Computed values

We ran BSE on r2SCAN on Hg$_2$PO$_3$F in #72 and found that its linear dichroism of the O K edge is 2.07 Mb and its depth of the O K edge's first peak under the conduction band by the Bethe-Salpeter equation is 0.2 eV. When GaNi$_2$O$_4$ in #227 is calculated with r²SCAN, the density is 6.07 g/cm³, the energy above competing phases is 15 meV/atom, the cohesive energy is 4.84 eV/atom and the states at Fermi level is 0.45 per eV per atom. When Al$_2$GaMn(1 1 2) surface in #139 is calculated with r²SCAN, the surface energy is 0.88 J/m2. We ran r²SCAN on YLaO$_2$(02-21) surface in #166 and found that its surface energy is 0.78 J/m2. When TiO (C2/m) is measured, the formation enthalpy is -542.6 kJ/mol, or -2.812 eV/atom (298 K, Kubaschewski thermochemical tables). We ran r²SCAN on monoclinic TiO and found that its formation energy is -2.75 eV/atom. When MnNaCl$_4$ in #13 is calculated with HSE06, the computed least direct gap is 2.60 eV. When SnMnCo$_2$ in #225 is calculated with r²SCAN, the width of the hyperbolic range of photon energy is 0.00 eV, the chroma C* is 6, the lightness L* is 75, the redness a* is 0.00, the yellowness b* is -6 and the least plasma energy over polarisations is 5.22 eV. We ran r2SCAN+D4 on AlGa$_2$N$_3$ in #44 and found that its volume is 11.0 Å³/atom. When CaN$_6$ in #70 is calculated with r2SCANh (remark: without LO-TO splitting), the highest zone-center phonon is 2217 cm-1. We ran r²SCAN on ZnLa$_2$O$_4$ in #138 and found that its shear modulus is 52 GPa and its Young's modulus is 138 GPa. We ran HSE06 on MoAlO$_3$ in #15 (temperature: 300) (remark: without scattering by spins) and found that its lattice thermal conductivity in its best direction at 300 K by the Boltzmann equation in HSE06 is 18.80 W/(m K), its mean lattice thermal conductivity with one isotope of each element at 300 K by the Boltzmann equation in HSE06 is 17.97 W/(m K), its lattice thermal conductivity along a at 300 K by the Boltzmann equation in HSE06 is 18.80 W/(m K), its lattice thermal conductivity along b at 300 K by the Boltzmann equation in HSE06 is 15.96 W/(m K) and its lattice thermal conductivity along c at 300 K by the Boltzmann equation in HSE06 is 17.95 W/(m K). We ran r2SCAN+U on MoTlCs$_2$F$_6$ in #225 and found that its formation energy is -2.78 eV/atom. We ran HSE06 on Mg2WN3 in C2/c and found that its computed band gap is 0.00 eV. When CuY$_3$GeSe$_7$ in #173 is calculated with HSE06, the computed band gap is 2.07 eV. Experiment gives Ba0.5Sr0.5TiO3 (alloy, Pm-3m) an electronic permittivity of 5.72 (298 K, square of refractive index, film deposited at 40% OMR, refractive index squared). When Ti$_2$SrBaO$_6$ in #123 is calculated with r2SCANh, the electronic permittivity is 5.42, the lowest optical vibration at Γ is -168 cm⁻¹ and the highest vibration at Γ, with the longitudinal shift is 794 cm⁻¹. In the lab, Ti2O9P2 (P-1) shows a volume of 14.88 Å³/atom (diffraction). We ran r²SCAN on Ti$_2$O$_9$P$_2$ in #12 and found that its volume is 11.5 Å³/atom. We ran r2SCAN+rVV10 on Ag$_3$RbCs$_2$P$_2$(0001) surface in #166 (remark: may be polar) and found that its surface energy is 0.45 J/m2. We ran r2SCAN with independent particles and HSE06's gap, where absorption reaches 1 per μm on SnGa$_2$MgN$_4$ in #121 (gap: HSE06, wavelength: 532, thickness: 500) and found that its photon energy at which absorption reaches 1 per μm is 2.46 eV. When ZnAl10O16 in R3m is calculated with r2SCAN+rVV10, the formation energy is -3.23 eV/atom. When ZnSmPO in #166 is calculated with Boltzmann equation in the hybrid HSE06, the share of the lattice thermal conductivity that is tunnelling between modes at 300 K by the Boltzmann equation in HSE06 is 1.79 %, the ratio of the best direction's lattice thermal conductivity to the worst's at 300 K by the Boltzmann equation in HSE06 is 1.80, the lattice thermal conductivity in its worst direction at 300 K by the Boltzmann equation in HSE06 is 5.47 W/(m K), the mean width of the phonons, as a share of their frequency, at 300 K by the Boltzmann equation in HSE06 is 1.94 % and the mean lattice thermal conductivity in HSE06 at 300 K is 8.39 W/(m K). We ran r2SCAN+rVV10 on MgSn(BO3)2 in R-3 and found that its magnetic moment is 0.00 μB/atom. When Fe$_4$CoZnO$_8$ in #160 (temperature: 300) is calculated with Boltzmann equation in the hybrid HSE06, the mean width of the phonons, as a share of their frequency, at 300 K by the Boltzmann equation in HSE06 is 2.48 % and the share of the lattice thermal conductivity that is tunnelling between modes at 300 K by the Boltzmann equation in HSE06 is 3.79 %. When Sn$_2$ZnMgAs$_4$ in #82 is calculated with a learned potential, at 300 K with vibrations, on a structure that the potential relaxed and DFT didn't, the volume at 300 K with vibrations by a learned potential is 26.10 Å³ per atom. We ran ensemble Monte Carlo (on r2SCAN's valleys corrected by HSE06) on β-GaLiO$_2$ and found that its mean velocity of electrons over their first 50 nm at 20 kV/cm is 0.33 10⁷ cm/s and its drift velocity of electrons at 20 kV/cm is 0.374 10⁷ cm/s.